Computed values

Formula	Symmetry	Case	Theory	ΔE$_{f}$ [eV atom⁻¹]	expt.
Ti2FeRh	Fm-3m	-	WC	-0.58	-
Y$_{2}$Ni$_{2}$Cu$_{2}$ZnCd	Pc	(2,2) superlattice	r²SCAN	-0.25	-
Zr2Al3	Fdd2	-	GGA-PBEsol	-0.53	formation enthalpy -298 kJ/mol (orthorhombic Al3Zr2 type (oF40), 298 K, solution calorimetry in liquid Al)
B2 PtAl	Pm$\bar{3}$m	-	SCAN	-1.18	PtAl (P213): formation enthalpy -47.95 kcal/mol (298 K)